Calculated properties

With DFT-LDA, we obtain for CsCl-type LaIn a second-order elastic constant C44 of 41.45 GPa and a polycrystalline Poisson's ratio ν (Hill average) of 0.337.
Calculations on MgVO2S [No. 123] with MACE-MPA-0 (machine-learned potential) yield a second-order elastic constant C44 of 9.50 GPa and a polycrystalline Poisson's ratio ν (Hill average) of 0.319.
Calculations on RuRhAl [No. 107] with PET-OMat-S (machine-learned potential) yield a second-order elastic constant C44 of 148.0 GPa, a polycrystalline Poisson's ratio ν (Hill average) of 0.329, a longitudinal wave speed c_L in a polycrystal of 5.828 km/s, a transverse acoustic velocity v_T in polycrystalline form of 2.945 km/s and an elastic-constant Debye temperature T_D of 409.8 K.
Calculations on ordered InTe0.5S0.5 [No. 166] with PET-OMAD-S (machine-learned potential) yield a second-order elastic constant C44 of 20.87 GPa.
Calculations on ordered PbS0.5Se0.5 [No. 166] with PET-OMat-S (machine-learned potential) yield a second-order elastic constant C44 of 38.24 GPa, a polycrystalline Poisson's ratio ν (Hill average) of 0.283, a longitudinal wave speed c_L in a polycrystal of 3.243 km/s, a transverse acoustic velocity v_T in polycrystalline form of 1.784 km/s and an elastic-constant Debye temperature T_D of 193.7 K.
With PET-MAD-S 1.6 (machine-learned potential), we obtain for 4H-germanium [No. 194] (starting from the P63/mmc structure) a second-order elastic constant C44 of 30.53 GPa, a polycrystalline Poisson's ratio ν (Hill average) of 0.246, a Vickers hardness (empirical model) of 5.512 GPa, a longitudinal wave speed c_L in a polycrystal of 4.546 km/s, a transverse acoustic velocity v_T in polycrystalline form of 2.639 km/s and an elastic-constant Debye temperature T_D of 306.5 K. In experiments on Ge (Fd-3m), the Poisson's ratio is 0.28, the Knoop hardness is 750 kgf/mm² (25 g load, orientation-dependent), the longitudinal speed of sound is 5.41 km/s, the transverse speed of sound is 3.1 km/s (293 K) and the Debye temperature is 374 K.
With DFT (PBEsol), we obtain for CuAu-I ordered InGaAs2 [P-4m2] a second-order elastic constant C44 of 42.63 GPa.
Calculations on CsPbCl2Br [P4/mmm] with SevenNet-l3i5 (machine-learned potential) yield a second-order elastic constant C44 of 4.09 GPa, a polycrystalline Poisson's ratio ν (Hill average) of 0.314, a longitudinal wave speed c_L in a polycrystal of 2.719 km/s, a transverse acoustic velocity v_T in polycrystalline form of 1.415 km/s and an elastic-constant Debye temperature T_D of 138.3 K.
With MACE-MPA-0 (machine-learned potential), we obtain for ordered Ga0.8Al0.2P [No. 82] a second-order elastic constant C44 of 53.07 GPa, a polycrystalline Poisson's ratio ν (Hill average) of 0.285, a Vickers hardness (empirical model) of 6.313 GPa, a longitudinal wave speed c_L in a polycrystal of 6.156 km/s, a transverse acoustic velocity v_T in polycrystalline form of 3.377 km/s and an elastic-constant Debye temperature T_D of 407.1 K.
Calculations on Pt2Zn3 [P63/mmc] (on the lattice of Pt2Sn3) with PET-OMat-S (machine-learned potential) yield a second-order elastic constant C44 of 9.50 GPa, a polycrystalline Poisson's ratio ν (Hill average) of 0.229, a longitudinal wave speed c_L in a polycrystal of 2.249 km/s, a transverse acoustic velocity v_T in polycrystalline form of 1.333 km/s and an elastic-constant Debye temperature T_D of 156.0 K.
With PET-OMAD-S (machine-learned potential), we obtain for zinc silicon nitride (ZnSiN2) [No. 156] a second-order elastic constant C44 of 72.39 GPa.
With DFT (PBEsol), we obtain for CaF2-type platinum dialuminide a second-order elastic constant C44 of 46.21 GPa, a polycrystalline Poisson's ratio ν (Hill average) of 0.364, a longitudinal wave speed c_L in a polycrystal of 4.904 km/s, a transverse acoustic velocity v_T in polycrystalline form of 2.264 km/s and an elastic-constant Debye temperature T_D of 294.5 K.
Calculations on PdRu3 [No. 221] with DFT (PBEsol) yield a second-order elastic constant C44 of 213.1 GPa, a polycrystalline Poisson's ratio ν (Hill average) of 0.259, a longitudinal wave speed c_L in a polycrystal of 6.615 km/s, a transverse acoustic velocity v_T in polycrystalline form of 3.771 km/s and an elastic-constant Debye temperature T_D of 523.0 K.
Calculations on hafnium disilicide (HfSi2) [No. 181] with PET-OMat-S (machine-learned potential) yield a second-order elastic constant C44 of 62.93 GPa.
With MACE-MPA-0 (machine-learned potential), we obtain for WCo3PtPd3 [P-4m2] a second-order elastic constant C44 of 98.14 GPa, a polycrystalline Poisson's ratio ν (Hill average) of 0.320, a longitudinal wave speed c_L in a polycrystal of 4.882 km/s, a transverse acoustic velocity v_T in polycrystalline form of 2.511 km/s and an elastic-constant Debye temperature T_D of 349.6 K.
Calculations on palladium (Pd) with DFT-LDA yield a second-order elastic constant C44 of 82.99 GPa, a polycrystalline Poisson's ratio ν (Hill average) of 0.383, a longitudinal wave speed c_L in a polycrystal of 4.970 km/s, a transverse acoustic velocity v_T in polycrystalline form of 2.166 km/s and an elastic-constant Debye temperature T_D of 300.7 K. In the lab, it shows a C44 of 71.6 GPa (single crystal, 298 K), a Poisson's ratio of 0.39 (fcc, 298 K, annealed), a longitudinal speed of sound of 4540 m/s (fcc, 293 K), a transverse speed of sound of 1900 m/s (fcc) and a Debye temperature of 271 K (calorimetric, low-temperature limit).
With SevenNet-0 (machine-learned potential), we obtain for NbW2CN2 [P3m1] a second-order elastic constant C44 of 50.84 GPa, a polycrystalline Poisson's ratio ν (Hill average) of 0.360, a longitudinal wave speed c_L in a polycrystal of 5.800 km/s, a transverse acoustic velocity v_T in polycrystalline form of 2.711 km/s and an elastic-constant Debye temperature T_D of 411.6 K.
With SevenNet-l3i5 (machine-learned potential), we obtain for Mn2CdZnO4 [No. 123] (remark: not the ground state) a second-order elastic constant C44 of 53.26 GPa, a polycrystalline Poisson's ratio ν (Hill average) of 0.365, a longitudinal wave speed c_L in a polycrystal of 5.863 km/s, a transverse acoustic velocity v_T in polycrystalline form of 2.701 km/s and an elastic-constant Debye temperature T_D of 397.8 K.
Calculations on HfSnSi2O8 [No. 119] with MACE-MPA-0 (machine-learned potential) yield a second-order elastic constant C44 of 85.29 GPa, a polycrystalline Poisson's ratio ν (Hill average) of 0.307, a longitudinal wave speed c_L in a polycrystal of 7.338 km/s, a transverse acoustic velocity v_T in polycrystalline form of 3.873 km/s and an elastic-constant Debye temperature T_D of 579.8 K.
Calculations on Ni3SO6 [No. 146] with PET-OMat-S (machine-learned potential) yield a second-order elastic constant C44 of 66.50 GPa, a polycrystalline Poisson's ratio ν (Hill average) of 0.280, a longitudinal wave speed c_L in a polycrystal of 7.022 km/s, a transverse acoustic velocity v_T in polycrystalline form of 3.881 km/s and an elastic-constant Debye temperature T_D of 610.5 K.
Calculations on SrAl2SnO6 [No. 123] with rigid-ion Morse (force field) yield a second-order elastic constant C44 of 109.4 GPa.
Calculations on ZnCd3Se2Te2 [P3m1] with DFT (PBE) yield a second-order elastic constant C44 of 12.38 GPa, a polycrystalline Poisson's ratio ν (Hill average) of 0.350, a longitudinal wave speed c_L in a polycrystal of 3.282 km/s, a transverse acoustic velocity v_T in polycrystalline form of 1.575 km/s and an elastic-constant Debye temperature T_D of 167.1 K.
With PET-OMat-S (machine-learned potential), we obtain for WReO6 [No. 123] a second-order elastic constant C44 of 83.94 GPa.
With rigid-ion Morse (force field), we obtain for quartz (silica) [No. 154] a second-order elastic constant C44 of 49.41 GPa, a polycrystalline Poisson's ratio ν (Hill average) of 0.105, a longitudinal wave speed c_L in a polycrystal of 5.933 km/s, a transverse acoustic velocity v_T in polycrystalline form of 3.940 km/s and an elastic-constant Debye temperature T_D of 550.3 K. Measurements on it find a C44 of 58.2 GPa (experiment quoted from Kushibiki et al.), a Poisson's ratio of 0.08 (α-quartz, isotropic average), a longitudinal speed of sound of 5970 m/s (quartz, mean over crystal orientations), a transverse speed of sound of 4.09 km/s (295 K, Voigt-Reuss-Hill average of measured elastic constants) and a Debye temperature of 602 K (hexagonal, from elastic constants, from elastic data).
Calculations on hafnium nitride (HfN) [No. 225] (using the InN cell parameters) with DFT (PBE) yield a second-order elastic constant C44 of 94.08 GPa, a polycrystalline Poisson's ratio ν (Hill average) of 0.225, a longitudinal wave speed c_L in a polycrystal of 4.904 km/s, a transverse acoustic velocity v_T in polycrystalline form of 2.922 km/s and an elastic-constant Debye temperature T_D of 406.6 K. In experiments on unstrained HfN (Fm-3m), the Debye temperature is 421 K (calorimetric). In experiments on unstrained HfN (cubic, Fm-3m), the Poisson's ratio is 0.25. In experiments on unstrained HfN (rock salt, Fm-3m), the C44 is 150 GPa.
Calculations on diindium pentatelluride (In2Te5) [No. 87] with PET-OMAD-S (machine-learned potential) yield a second-order elastic constant C44 of 14.78 GPa, a polycrystalline Poisson's ratio ν (Hill average) of 0.214, a longitudinal wave speed c_L in a polycrystal of 2.656 km/s, a transverse acoustic velocity v_T in polycrystalline form of 1.602 km/s and an elastic-constant Debye temperature T_D of 164.2 K.
Calculations on wurtzite indium antimonide with PET-OMat-S (machine-learned potential) yield a second-order elastic constant C44 of 16.31 GPa, a polycrystalline Poisson's ratio ν (Hill average) of 0.293, a Vickers hardness (empirical model) of 2.906 GPa, a longitudinal wave speed c_L in a polycrystal of 3.494 km/s, a transverse acoustic velocity v_T in polycrystalline form of 1.892 km/s and an elastic-constant Debye temperature T_D of 189.4 K. Experimentally, InSb (F-43m) has a microindentation hardness of 225 kgf/mm², or 2.21 GPa, a longitudinal speed of sound of 3.7 km/s and a transverse speed of sound of 1.91 km/s (293 K). Experimentally, InSb (sphalerite, F-43m) has a Poisson's ratio of 0.27. Experimentally, InSb (zincblende, F-43m) has a Debye temperature of 203 K (300 K).
Calculations on SnGeSi14 [P-42m] with GFN1-xTB (tight binding) yield a second-order elastic constant C44 of 51.66 GPa, a polycrystalline Poisson's ratio ν (Hill average) of 0.282, a Vickers hardness (empirical model) of 6.354 GPa, a longitudinal wave speed c_L in a polycrystal of 7.192 km/s, a transverse acoustic velocity v_T in polycrystalline form of 3.960 km/s and an elastic-constant Debye temperature T_D of 464.7 K.
Calculations on Zr4CdGeC2 [No. 187] with PET-MAD-S 1.6 (machine-learned potential) yield a second-order elastic constant C44 of 38.20 GPa.
Calculations on W2Co3Ag [No. 166] with MACE-MPA-0 (machine-learned potential) yield a second-order elastic constant C44 of 89.99 GPa, a polycrystalline Poisson's ratio ν (Hill average) of 0.323, a longitudinal wave speed c_L in a polycrystal of 5.160 km/s, a transverse acoustic velocity v_T in polycrystalline form of 2.639 km/s and an elastic-constant Debye temperature T_D of 371.3 K.
Calculations on Ru2PtAgAl [I4mm] with SevenNet-l3i5 (machine-learned potential) yield a second-order elastic constant C44 of 65.86 GPa.
Calculations on Pt2Cu3 [No. 139] with SevenNet-0 (machine-learned potential) (remark: doubtful: it relaxed to a cell whose proportions differ from the given one's by over 8%) yield a second-order elastic constant C44 of 58.43 GPa.